When Rb$_{2}$GeSeTe (#11) is calculated with GGA-PBEsol, the electron band mass is 0.31 mₑ.
We ran WC on ZrHfCN (#119) and found that its mean atomic volume is 12.1 Å3/atom.
When SrRhGa$_{6}$ (#123) is calculated with r2SCAN+SOC, the mean atomic volume is 19.1 Å3/atom.
When ZnIn$_{2}$GeN$_{4}$ (#121) is calculated with r²SCAN, the calculated E$_{gap}$ is 0.77 eV.
We ran r²SCAN on Ga2AlAs3 (I-4m2) (-1% biaxial strain in the (001) plane) and found that its calculated E$_{gap}$ is 1.43 eV.
When ZrAu$_{2}$Ga (#225) (lattice fixed to that of ZrCu$_{2}$Ga) is calculated with HSE06 (remark: doubtful), the mean magnitude of the group velocity on the Fermi surface is 9.049 10⁵ m/s.
When Zn$_{9}$AlGa$_{2}$ (#2) is calculated with r²SCAN, the formation energy per atom is 0.05 eV/atom.
We ran PBEsol+D3(BJ) on Cd3HgS2Te2 (R3m) (remark: without LO-TO splitting) and found that its highest Γ-point phonon frequency is 300 cm⁻¹.
We ran GGA-PBEsol on Ba$_{4}$Sr$_{2}$ZrO$_{8}$ (#139) and found that its isotropic aggregate V$_{P}$ is 5.155 km/s, its polycrystalline transverse sound velocity is 2.872 km/s and its Debye temperature Θ$_{D}$ from the average sound velocity is 355.0 K.
We ran r²SCAN on B20 nickel monosilicide (#198) (+1.2% [111] uniaxial strain) and found that its calculated E$_{gap}$ is 0.00 eV. When unstrained NiSi (Pnma) is measured, the band gap is 0 eV (a metal, no gap).
We ran mBEEF on C54 TiSi2 (Fddd) (+1.6% biaxial strain in the (100) plane, other dimensions held) and found that its electronic DOS in a window of about ±0.2 eV centered on the Fermi energy is 0.363 states/eV per atom.
We ran HSE06 on RbBC (#194) and found that its calculated lowest direct bandgap is 1.130 eV.
When NbNi$_{3}$Al$_{4}$ (#6) is calculated with r2SCAN+rVV10, the formation energy per atom is -0.42 eV/atom.
When Ba2SrSO6 (Fm-3m) is calculated with LDA, the formation energy per atom is -2.58 eV/atom.
When MoAl$_{5}$ (#167) is calculated with r2SCAN+SOC (remark: doubtful: it includes the strain energy of another functional's geometry), the formation energy per atom is -0.26 eV/atom.
We ran r²SCAN on LiFeI4 (I-4) and found that its isotropic aggregate V$_{P}$ is 1.742 km/s, its polycrystalline transverse sound velocity is 0.998 km/s and its Debye temperature Θ$_{D}$ from the average sound velocity is 96.31 K.